| Compound | Space group | System | Method | Remark | Result | expt. |
|---|---|---|---|---|---|---|
| wurtzite ZnO co-doped with Na (8.33% of cation sites) and Al (8.33% of cation sites) | - | cell and ions relaxed to zero stress, single Zn40Na4Al4O48 SQS cell | r²SCAN | not checked against measurements | unit-cell dimension a 3.248 Å; cell parameter c 5.214 Å | - |
| chemically disordered fcc Al0.833Ag0.167 | - | - | r²SCAN | - | a-axis length 4.020 Å; mean Ag-Ag bond length 2.918 Å; average Ag-Al bond length, d_avg 2.837 Å; mean Al-Al bond length 2.842 Å | - |
| wurtzite AlN with Lu on 50% of the cation sites | - | stress-free, one quasi-random Al24Lu24N48 cell | r²SCAN | not checked against measurements | unit-cell dimension a 3.445 Å; cell parameter c 5.109 Å | - |
| Re3N | P-6m2 | - | GGA-PBEsol | - | length of lattice vector a 2.8029 Å; cell parameter along the c axis 7.1084 Å | a = 2.811, c = 7.154 Å |
| polar orthorhombic (Pca21) Hf0.5Zr0.5O2 with Ca on 6.25% of the cation sites and compensating vacancies on 3.12% of the O sites | - | (001) film at +2% biaxial strain, one quasi-random Hf15Zr15Ca2O62 cell | r²SCAN+rVV10 | not checked against measurements | unit-cell dimension a 5.362 Å; b-axis lattice parameter 5.146 Å; cell parameter c 5.042 Å | - |
| TiO2 in the rutile structure with Lu on 1 of the Ti sites and H on 1 of the interstitial sites in 8 formula units | - | lowest-energy config. found, stress = 0, SG P1, ideal rutile axes, a ≤ b | LDA | not checked against measurements | length of lattice vector a 4.535 Å; unit cell parameter b 4.693 Å; unit-cell edge length c 2.981 Å; cell volume per formula unit 31.70 Å³; maximum deviation of the cell angles from 90° 2.0 ° | - |
| polar orthorhombic (Pca21) HfO2 with N on 3.12% of the anion sites and F on 3.12% of the anion sites | - | Hf32O60N2F2 cell at its equilibrium lattice parameters | r²SCAN | not checked against measurements | unit-cell dimension a 5.248 Å; b-axis lattice parameter 5.037 Å; cell parameter c 5.075 Å | - |
| Pca2₁ ZrO2 with La on 6.25% and Nb on 6.25% of the cation sites | - | cell and ions relaxed to zero stress, single Zr28La2Nb2O64 SQS cell | LDA | not checked against measurements | unit-cell dimension a 5.231 Å; b-axis lattice parameter 5.052 Å; cell parameter c 5.064 Å | - |
| rock-salt ScP | Fm-3m | - | RPBE | - | length of lattice vector a 5.359 Å | a = 5.309 Å (NaCl type, 298 K) |
| LiPdAl2 | Fm-3m | - | RPBE | - | length of lattice vector a 6.154 Å | a = 6.046 Å (diffraction) |
| orthorhombic Al-Cu-Mg compound Al2CuMg | No. 63 | lattice constants a < c < b | r²SCAN | - | length of lattice vector a 3.980 Å; unit-cell parameter b 9.226 Å; cell parameter along the c axis 7.068 Å | a = 4.012, b = 9.265, c = 7.124 Å (diffraction, on the paper's own axes) |
| orthorhombic Nb-Ir compound NbIr | No. 51 | - | r²SCAN | the lattice has imaginary phonons at 295 K in one or more functionals | length of lattice vector a 13.7523 Å; unit-cell parameter b 2.8576 Å; cell parameter along the c axis 4.8453 Å | - |